Compound  Symmetry  System  Functional  Remark  Result  measured
VSnTe4  P2/m  -  HSEsol  -  largest single-site spin moment (m_max) 1.836 μ_B  -
tetragonal Ba2TiSnO6  P4/mmm, #123  -3% equibiaxial strain in (110)  DFT (LDA)  -  calculated VBM–CBM gap 1.8 eV  -
Ga4PAs3  Amm2  on the lattice of In4PAs3  PBEsol+D3  -  calculated VBM–CBM gap 0.0 eV  Ga4PAs3 (alloy, F-43m): band gap 1.72 eV (film, photoluminescence)
hexagonal Fe7Ni  P-6m2, #187  -  MEAM (force field)  -  lowest zone-centre optic mode frequency (negative when imaginary) 45.96 1/cm  -
Al2AsSb  P3m1  -  PET-MAD-S 1.6 (machine-learned potential)  without LO-TO splitting  highest phonon wavenumber at q = 0 (without LO–TO splitting) 351 1/cm  -
trigonal ordered Cd0.5Zn0.5S0.5Se0.5  P3m1, #156  -  DFT (LDA)  -  average volume per atom 23 Å³/atom  -
rock-salt RbBr  Fm-3m  -  DFT (LDA)  -  harmonic mean of the directional hole effective masses 1.305 m0  -
rhombohedral Pd4Al3Si  R3, #146  -  SCAN  doubtful: it includes the strain energy of another functional's geometry  ΔH_f -1.0 eV per atom  -
Al2PAs  Pmn21  -  DFT (r2SCAN)  doubtful  average electron effective mass 0.32 m0  -
rhombohedral ordered In0.5Ga0.5AlSe3  R3, #146  -  MACE-MPA-0 (machine-learned potential)  without LO-TO splitting  highest phonon wavenumber at q = 0 (without LO–TO splitting) 262 1/cm  -
trigonal WSiC2  P3m1, #156  -2.4% equibiaxial strain in (10-10)  DFT-PBE  -  c lattice constant 10.88 Å; ρ 8.611 g/cm³; average nearest-neighbor distance ⟨d_NN⟩ 1.920 Å; shortest bond length from W to its first coordination sphere 1.980 Å; distance from tungsten to the furthest atom in its first coordination sphere 2.088 Å; ε_zz (z normal to the (10-10) plane) 1.947 %  -
monoclinic Ge2Sc2S2Te3  Cm, #8  at a pressure of 6 GPa  hybrid DFT (HSE06)  -  calculated VBM–CBM gap 0.8 eV  -
orthorhombic Tm2ZrV3Ge6  Immm, #71  -  DFT-PBE  -  cell length a 5.465 Å; b lattice parameter 8.380 Å; c lattice constant 18.53 Å  -
monoclinic PtCuAl2  P21, #4  -  DFT-PBEsol  -  average volume per atom 14 Å³/atom  -
trigonal ordered Ga0.625Al0.375N  P3m1, #156  uniaxial [1-100] strain of -0.5%  DFT-PBEsol  -  average volume per atom 11 Å³/atom  -
monoclinic InNbO4 (indium niobate)  C2/m, #12  -  HSE06@PBE  -  calculated VBM–CBM gap 5.3 eV  -
zircon-type scandium phosphate  I41/amd, #141  uniaxial [110] strain of -1.5%  DFT-PBEsol  -  lowest zone-centre optic mode frequency (negative when imaginary) 117.1 1/cm; one-third of the trace of the high-frequency dielectric tensor 3.847; static refractive index n(0) averaged over directions 1.962  -
monoclinic ordered ZnSe0.5Te0.5  Cm, #8  -  MACE-MPA-0 (machine-learned potential)  -  energy per atom referenced to the P3m1 atomic arrangement 0.158 meV per atom  -
Pb2SSe  Pmm2  -  DFT-PBE  -  relative energy vs. the R-3m polymorph 10.35 meV per atom  -
orthorhombic ordered Hf0.25Zr0.5Ti0.25O2  Pmm2, #25  -  RPBE  doubtful: it includes the strain energy of another functional's geometry  ΔH_f -3.2 eV per atom  -
orthorhombic ordered PtGe0.25Si0.75  Pmc21, #26  -  SevenNet-0 (machine-learned potential)  -  average volume per atom 16 Å³/atom  -
rhombohedral TiCuNi2  R3m, #160  -  DFT-PBEsol  -  bulk resistivity × MFP, directional mean 7.449 10⁻¹⁶ Ω m²; bulk resistivity × MFP, basal plane 6.120 10⁻¹⁶ Ω m²; ρλ figure of merit for c-axis transport 13.17 10⁻¹⁶ Ω m²  -
Sb2SeTe2  -  two-dimensional structure, ε_biax = +3% in plane  DFT-PBEsol  without LO-TO splitting  highest phonon wavenumber at q = 0 (without LO–TO splitting) 172 1/cm  -
monoclinic In3BN4  Pm, #6  -  revPBE  -  calculated VBM–CBM gap 0.2 eV  -